{"compound": "Hg2Ga2S3Te", "space_group": "P3m1, #156", "system": "at 1 GPa", "method": "optB88-vdW", "volume [Å³ per atom]": 26.0}
{"compound": "MnBeGeSiAs4", "space_group": "I-4, #82", "method": "PBEsol+DMFT", "theoretical band gap [eV]": 0.39}
{"compound": "Mn3FeNi2Al6", "space_group": "Cmmm", "method": "r²SCAN", "remark": "doubtful", "energy of formation [eV per atom]": -0.41}
{"compound": "Ti2CuAl3", "space_group": "R-3m, #166", "method": "r2SCAN+D3(BJ)", "volume [Å³ per atom]": 14.8}
{"compound": "ordered PbSi0.5Ge1.5", "space_group": "P3m1, #156", "method": "GGA-PBEsol", "density of states within about 0.4 eV of the Fermi level [states/eV per atom]": 0.176}
{"compound": "Sc2In2S", "space_group": "R-3m, #166", "method": "HSE", "density of states within about 0.2 eV of the Fermi level [states/eV per atom]": 0.488}
{"compound": "GaAl2As2Bi", "space_group": "Cm, #8", "system": "lattice parameters set to GaAl2As2Sb values", "method": "r²SCAN", "mean distance to the nearest neighbour [Å]": 2.480, "mean distance from the Bi site to its 4 nearest neighbours [Å]": 2.679}
{"compound": "CdTe", "method": "GGA-PBEsol", "volume [Å³ per atom]": 34.2, "observed": "volume 34.01 Å³/atom (diffraction)"}